Simulation summary

r2SCAN run on Cu₃AsSe₂S₂ [C2], (301̄) surface plane finished: work function = 5.5 eV
RPBE run on CeAsS [Pnma], (100) surface plane finished: adsorption energy of N by RPBE = 1.65 eV
a fit to the RPA's screening (on r2SCAN's bands) run on Ga₂Ag₂Te₃Se [C2] finished: inverse range of the screening = 1.17 Å⁻¹
r2SCAN run on CuSbS [Pnma], (201) surface plane finished: semilocal electron affinity = 4.36 eV, semilocal ionisation energy = 4.46 eV
r2SCAN run on Y3AlN [Pm-3m], interstitial O finished: binding energy of one added O atom = 4.54 eV, volume that one added O atom takes up = 2.7 Å³, change of the cell's net moment with one O atom added = 0.00 μB
PBEsol run on lautite (CuAsS) [Pnma] finished: formation energy = -0.2 eV/atom; vs lab value: formation enthalpy -64.11 kJ/mol (298 K, EMF with Cu+ solid electrolyte)
r2SCAN run on PdNiSi₂ [P2₁/m] finished: bulk modulus = 172 GPa
r2SCAN run on Ca2Ga3 [Cmcm] finished: volume = 26 Å³/atom